Simulation summary

β-GaS (P63/mmc), +3% uniaxial strain along [11-20] | optB88-vdW | volume: 22.5 Å³/atom; vs experimental value: unstrained GaS (P63/mmc): volume 21.57 Å³/atom (diffraction)
CdI2-type VI2 (P-3m1), -3% uniaxial strain along [1-100] | MACE-MPA-0+D3(BJ) (machine-learned potential) | volume: 31.9 Å³/atom
tetragonal BaCa₂LaPt (#123), at the lattice parameters of BaSrCa₂Pt | r2SCAN | resistivity times mean free path, ρλ (along c): 23.24 10⁻¹⁶ Ω m²
rhombohedral GeORu₂ (#160) | r2SCAN+rVV10 | density of states within about 0.2 eV of the Fermi level: 0.732 states/eV per atom | mean Fermi velocity: 2.856 10⁵ m/s
orthorhombic Au₂Rb₂SeTe (#38) | vdW-DF3-opt1 | calculated band gap: 1.64 eV
tetragonal Fe₅Li (#123) | r2SCAN | net magnetic moment: 2.26 μB/atom
orthorhombic AuSe₃SrY (#63) | PBEsol | mean electron effective mass: 0.17 m_e
tetragonal CuOSeY (#129) | PBEsol | formation energy: -2.05 eV/atom
LiTaIrAl (F-43m) | r2SCAN | mean electron effective mass: 0.34 m_e
MgGaScSe2Te2 (C2) | r2SCAN | mean electron effective mass: 0.56 m_e
hexagonal CuIn (#194), [11̄00] axis strained by +3%, remaining dimensions unchanged | MACE-MPA-0 (machine-learned potential) (remark: without LO-TO splitting) | highest zone-center phonon frequency: 201 cm-1
Ga4N3Sb (P3m1) | PBEsol (remark: without LO-TO splitting) | highest zone-center phonon frequency: 683 cm-1
AlS (Pnnm) | DD-r2SCANH | calculated smallest direct gap: 3.133 eV
CsRbH4N2 (Pm) | r2SCAN (remark: without LO-TO splitting) | highest zone-center phonon frequency: 3441 cm-1
rhombohedral AlCo₃Zr₂ (#166) | vdW-DF-cx | volume: 14.0 Å³/atom
rhombohedral AlBiSe₃ (#160) | r2SCAN+D3(BJ) | volume: 24.8 Å³/atom
rhombohedral As₄Ga₅In₂P₃ (#160) | SCAN+rVV10 | mean electron effective mass: 0.06 m_e
orthorhombic BeCdSSe (#25) | PET-OMAD-S (machine-learned potential) | shear modulus (Hill average): 28.94 GPa | Young's modulus (Hill average): 76.01 GPa | Poisson's ratio (Hill average): 0.313 | longitudinal speed of sound in a polycrystal: 4.740 km/s | transverse speed of sound in a polycrystal: 2.472 km/s | elastic Debye temperature: 301.5 K
tetragonal Li₃NbO₄ (#139), at 3 GPa | PBEsol (remark: without LO-TO splitting) | highest zone-center phonon frequency: 691 cm-1
cubic KO₃Ta, under +3.6% shear between [001] and [110] | DD-RSH-CAM | calculated smallest direct gap: 5.174 eV; vs experimental value: unstrained KO3Ta (Pm-3m): smallest direct gap 4.15 eV (295 K, spectroscopic ellipsometry)
cubic CuNiScZn (#216) | PBEsol | formation energy: -0.33 eV/atom
trigonal La₃S₆Y (#156) | vdW-DF3-opt2 | volume: 25.4 Å³/atom
cubic CsK₂Sb | BEEF-vdW | volume: 43.6 Å³/atom
monoclinic Eu₆STe₅ (#12) | PBEsol | mean distance from the Eu site to its 6 nearest neighbours: 3.142 Å